Calculated properties

NaIn(TeO3)2 (Pbca); HSEsol; calculated least direct gap: 4.34 eV
δ-cesium lead triiodide, r2SCAN+rVV10 optimized structure; CAM-B3LYP; calculated least direct gap: 5.78 eV
α-AlLiO6Si2; HSE06+D3; calculated least direct gap: 7.84 eV
Tl2S (R3); HSE06+D3; calculated least direct gap: 1.40 eV [expt.: band gap = 1.12 eV (anti-CdI2-type superstructure, optical absorption)]
NaP2S6Sm (#14), geometry optimized with r2SCAN; LAK (remark: 4f levels left out); calculated least direct gap: 3.45 eV
pyrite iron(II) disulfide, geometry optimized with r2SCAN; LC-ωPBE; calculated least direct gap: 7.24 eV
BaHgS2 (#26), r2SCAN+rVV10 optimized structure; PBE0; calculated least direct gap: 2.67 eV
Ba5Ta4O15 (P-3m1), on the r2SCAN structure; LC-ωPBE; calculated least direct gap: 9.93 eV
RbPb2Cl5 (P21/c); r2SCAN0; calculated least direct gap: 5.76 eV [expt.: band gap = 4.83 eV (monoclinic)]
rock-salt nickel(II) oxide; r2SCANh; calculated least direct gap: 4.39 eV [expt.: NiO (R-3m): band gap = 4.0 eV (powder, O K-edge x-ray emission and absorption)]
ferrous iodide (FeI2) (#164); HSE06+D3 (remark: D3 may have made this false); calculated least direct gap: 2.29 eV
tetragonal sodium thiophosphate; PBE; calculated least direct gap: 2.25 eV [expt.: band gap = 4.05 eV (powder, UV-vis diffuse reflectance)]
zirconium(IV) chloride (ZrCl4) (#13); PBE0; calculated least direct gap: 5.91 eV
cubic thoria, geometry optimized with r2SCAN; PBE0; calculated least direct gap: 6.96 eV [expt.: band gap = 5.5 eV (approximate)]
matlockite-type bismuth oxide bromide; RPBE (remark: it relaxed far from the starting structure); calculated least direct gap: 2.73 eV [expt.: smallest direct gap = 3.0 eV (293 K, optical absorption)]
CuHgO6Se2 (#14); r2SCAN0; calculated least direct gap: 5.15 eV
Ba2In2Se5 (#61), r2SCAN+rVV10 optimized structure; CAM-B3LYP; calculated least direct gap: 4.93 eV
strontium indate (SrIn2O4) (#62); r2SCAN+D4; calculated least direct gap: 2.68 eV [expt.: band gap = 3.67 eV (orthorhombic, powder, diffuse reflectance)]
vacancy-ordered double perovskite rubidium hexabromotellurate, r2SCAN+rVV10 optimized structure; B3LYP; calculated least direct gap: 3.15 eV
wurtzite magnesium telluride; PBE0; calculated least direct gap: 3.95 eV [expt.: band gap = 3.49 eV (β, wurtzite, direct)]
Ba2ZrS4 (I4/mmm), on the r2SCAN+rVV10 structure; an optimally tuned hybrid with spin-orbit coupling; calculated least direct gap: 1.87 eV
α-Sr3(PO4)2 (R-3m); r2SCANh; calculated least direct gap: 7.56 eV
6H-Ba3O9Sb2Zn; PBEsol; calculated least direct gap: 2.33 eV
Al3H6KO14S2 (#166); HSE06+D3; calculated least direct gap: 8.45 eV
Cd4I3P2 (#61); HSE06; calculated least direct gap: 2.29 eV
zinc-blende boron phosphide (#216); r2SCANh; calculated least direct gap: 4.19 eV [expt.: BP (F-43m): smallest direct gap = 4.25 eV (film, photo- and electroreflectance)]
ε-iron monosilicide (#198); PBE0; calculated least direct gap: 1.02 eV [expt.: smallest direct gap = 0.08 eV (single crystal, 4.2 K, infrared reflectivity and THz spectroscopy)]
α-lithium iridate (#12); LAK; calculated least direct gap: 0.36 eV [expt.: band gap = 0.34 eV (optical conductivity onset)]
alpha-silver gallium oxide (#166); B3LYP; calculated least direct gap: 3.59 eV [expt.: AgGaO2 (β, Pna21): band gap = 2.1 eV]
trigonal selenium; r2SCAN0; calculated least direct gap: 3.36 eV [expt.: smallest direct gap = 1.95 eV (at an unstated temperature)]
platinum diselenide (PtSe2) (#164), geometry optimized with r2SCAN; DD-RSH-CAM with spin-orbit coupling; calculated least direct gap: 1.18 eV
gold trichloride (AuCl3) (#14); HSE06; calculated least direct gap: 2.86 eV